First-principles data

tetragonal InIr2Mg (space group No. 123) was studied in TPSS, where its theoretical band gap equals 0.00 eV. trigonal Be3CdTe6Zn2 (space group No. 156) was studied in HSE06, where its theoretical band gap equals 2.10 eV. trigonal In2Mg3 (space group No. 164) was studied in SCAN, where its theoretical band gap equals 0.00 eV. Within MS1, triclinic Cd4Hg2S4SeTe (space group No. 1) (+4.5% biaxial strain in the (001) plane, other dimensions held) is found to have a theoretical band gap of 0.37 eV. rhombohedral Cr3N2 (space group No. 166) was studied in SCAN+rVV10, where its theoretical band gap equals 0.00 eV. tetragonal CuPd2Ti (space group No. 139) was studied in rev-vdW-DF2, where its theoretical band gap equals 0.00 eV. Within vdW-DF3-opt1, Ca4ZnO5 (space group I4) is found to have a theoretical band gap of 3.19 eV. tetragonal AlPt2SbZr2 (space group No. 122) (on the lattice of Zr2Ni2AlSb) was studied in HSE06, where its theoretical band gap equals 1.66 eV. Within HSE06, monoclinic CdN6 (space group No. 5) (at 10 GPa) is found to have a theoretical band gap of 2.48 eV. monoclinic N4Sc5Y (space group No. 12) was studied in r2SCAN+rVV10, where its theoretical band gap equals 0.00 eV. Within r2SCAN+SOC, MnCuN (space group P4/nmm) (at 12 GPa) is found to have a theoretical band gap of 0.00 eV. Measurements on unstrained AgAlO2 (orthorhombic β, Pna21) find a band gap of 2.95 eV. AgAlO2 (space group P63/mmc) (+1.12% shear strain between [11-20] and [0001]) was studied in HSE06, where its theoretical band gap equals 2.88 eV. Within HSE06, orthorhombic Mg2S3TeZn2 (space group No. 38) (at 1 GPa) is found to have a theoretical band gap of 2.02 eV. monoclinic Hg2S3Se2TeZn4 (space group No. 5) was studied in HSE06, where its theoretical band gap equals 1.52 eV. orthorhombic ordered Mg0.75Zn0.25O (space group No. 65) (+3.6% biaxial strain in the (001) plane, other dimensions held) was studied in r²SCAN, where its theoretical band gap equals 3.58 eV. NaScSe2 (space group P-3m1) was studied in HSE06, where its theoretical band gap equals 2.23 eV. rhombohedral ordered AlAs0.2Sb0.8 (space group No. 160) was studied in HSE06, where its theoretical band gap equals 1.10 eV. tetragonal AlCo2IrPt2 (space group No. 99) (on the lattice of Co2Pt2NiAl) was studied in r²SCAN, where its theoretical band gap equals 0.00 eV. cubic AlCo7 (space group No. 225) (-0.75% uniaxial strain along [001]) was studied in LDA, where its theoretical band gap equals 0.00 eV. Li4Cl3Br (space group Pm-3m) (+2.4% biaxial strain in the (001) plane) was studied in GGA-PBEsol, where its theoretical band gap equals 5.72 eV. trigonal AsNOTh2 (space group No. 156) (+1% biaxial strain in the (0001) plane) was studied in SCAN+rVV10, where its theoretical band gap equals 1.24 eV. Within LDA, cubic AlIrOsZr (space group No. 216) (on the lattice of TiOsIrAl) is found to have a theoretical band gap of 0.38 eV. monoclinic HfS6TiZr (space group No. 8) was studied in DD-RSH-CAM, where its theoretical band gap equals 1.43 eV. Within mBJ, monoclinic InO7Si2Y (space group No. 5) is found to have a theoretical band gap of 5.92 eV. BeZnGe2As4 (space group I-4) (+2.25% shear strain between [100] and [001]) was studied in mBJ, where its theoretical band gap equals 1.08 eV. triclinic BiBr3Cl3HgNa (space group No. 1) was studied in HSE06, where its theoretical band gap equals 3.94 eV. MoCo3 (space group P63/mmc) (on the lattice of MoRh3) was studied in HSE12s, where its theoretical band gap equals 0.00 eV. orthorhombic Ag2SeTe2Ti (space group No. 36) was studied in HSE06, where its theoretical band gap equals 0.90 eV. BaSrN2Cl (space group P-1) was studied in HSE06 (remark: doubtful: a missing or small moment may come from starting with too little spin, or none), where its theoretical band gap equals 0.00 eV. Within evGW@r2SCAN, rhombohedral Ge4Pt4S3Te (space group No. 146) is found to have a theoretical band gap of 1.30 eV. Within HSE06, orthorhombic AlGaInSb3 (space group No. 44) is found to have a theoretical band gap of 0.91 eV. In experiments on unstrained Ga4Mn (Im-3m), the band gap is 0 eV (a metal, no gap). cubic Ga4Mn (space group No. 229) (+2% biaxial strain in the (111) plane) was studied in LDA, where its theoretical band gap equals 0.00 eV.